Computed values

HISS predicts that MgZr3N (space group Pmmm) (remark: without LO-TO splitting) has a highest phonon wavenumber at q = 0 (without LO–TO splitting) of 597 cm-1.

r2SCAN gives OsSi4P4 (space group P1) (-1.5% uniaxial strain along [010]) a unit-cell edge length a of 4.974 Å, a b lattice parameter of 5.553 Å, a cell parameter along the c axis of 6.201 Å, a density of 4.701 g/cm3, an average nearest-neighbor distance of 2.264 Å and a shortest P–X distance (X in the first shell) of 2.210 Å.

HSE06 predicts that TiPdPtGa (space group F-43m) (in the unit cell of TiPdNiGa) has a frequency of the lowest Γ-point optical mode (negative values denote imaginary frequencies) of 71.37 cm-1.

HSE06 gives Sr2CuO3 (space group Immm) a density of states within about 0.2 eV of the Fermi energy of 0.088 states/eV per atom.

HSE06 gives ZrAgAl (space group P-6m2) (-0.75% uniaxial deformation along [0001]) a frequency of the lowest Γ-point optical mode (negative values denote imaginary frequencies) of 110.7 cm-1.

r2SCAN gives Sr3GeO (space group Imma) (remark: without LO-TO splitting) a highest phonon wavenumber at q = 0 (without LO–TO splitting) of 349 cm-1.

optB88-vdW gives Rb2LiIrI6 (space group P-3m1) (remark: without LO-TO splitting) a highest phonon wavenumber at q = 0 (without LO–TO splitting) of 262 cm-1.

MACE-MPA-0 (machine-learned potential) gives ZrGeO4 (space group I4_1/amd) a B_0 of 188 GPa. In the lab, ZrGeO4 (I41/a) shows a bulk modulus of 238 GPa (high-pressure angle-dispersive powder X-ray diffraction).

WC predicts that Mg2HgSSe2 (space group P3m1) has an orientationally averaged effective hole mass (harmonic average) of 0.214 m_0.

PET-MAD-S 1.6 (machine-learned potential) predicts that Sc2AlN3 (space group I4/mmm) (+0.75% uniaxial deformation along [001]) (remark: without LO-TO splitting) has a highest phonon wavenumber at q = 0 (without LO–TO splitting) of 718 cm-1.

LDA predicts that MgHgTe2 (space group Pmn2_1) has a theoretical E_gap of 0.34 eV.

LDA+SOC gives Ga2AlAsSe2S (space group Cm) an orientationally averaged effective hole mass (harmonic average) of 0.586 m_0.

PBEsol predicts that delafossite AgInO2 (space group R-3m) (+1.2% uniaxial strain along [1-100]) has a strain energy per atom of 0.847 meV per atom and a uniaxial stress (+ tensile, − compressive) of 1.547 GPa.

BEEF-vdW gives Sn4ZrS9Te (space group P3m1) a density of states within about 0.4 eV of the Fermi energy of 0.200 states/eV per atom.

HSE06 predicts that Sc2GaAlN4 (space group P4/mmm) (P = 4.5 GPa) has an average volume per atom of 10.1 Å3/atom.

SG4 gives HfCu2 (space group P6/mmm) (+0.75% biaxial strain in the (0001) plane) (remark: without LO-TO splitting) a highest phonon wavenumber at q = 0 (without LO–TO splitting) of 239 cm-1.